Calculated properties

| compound | symmetry | case | functional | result | lab value |
|---|---|---|---|---|---|
| InGa2PAs2 | P3m1 | - | GFN1-xTB (tight binding) | volume 24 Å³/atom | - |
| rhombohedral antimony | R-3m | +1.5% uniaxial strain along [11-20] | r²SCAN | energy relative to the unstrained cell 1.403 meV/atom; uniaxial stress, positive in tension 0.935 GPa | - |
| Pb2ZrTiO6 (PZT 50/50) | P4/mmm | at 7.5 GPa | PBE | volume 13 Å³/atom | - |
| Zr5Sn3O | P6_3/mcm | - | LDA | volume 19 Å³/atom | - |
| Hf2ZrCN2 | Imm2 | - | r²SCAN | energy of formation -1.8 eV/atom | - |
| NiB (nickel monoboride) | Cmcm | - | PET-OMat-S (machine-learned potential) | volume 8 Å³/atom | volume = 8.02 Å³/atom (diffraction) |
| Ta2W2CN | P2/m | - | vdW-DF-C09 | density of states within about 0.2 eV of the Fermi level 0.444 states/eV per atom | - |
| GaAl4N5 | R3m | - | HSE06 | calculated smallest direct gap 4.495 eV | - |